orthorhombic intermetallic Cr3Fe (Cmcm), -0.8% biaxial strain in the (001) plane
functional: GGA-PBEsol
mean atomic volume: 10.8 Å³/atom

Ag4AlGa3S8 (C2)
functional: GGA-PBEsol
mean atomic volume: 20.9 Å³/atom

tetragonal intermetallic Fe4CoNi15 (P4/mmm), -1% uniaxial strain along [110]
functional: GGA-PBEsol
mean atomic volume: 10.5 Å³/atom

orthorhombic intermetallic Fe3Pd (Pmmn)
functional: PET-OMat-S (machine-learned potential)
mean atomic volume: 12.8 Å³/atom
measured: Fe3Pd (Pm-3m): volume 13.91 Å³/atom (diffraction)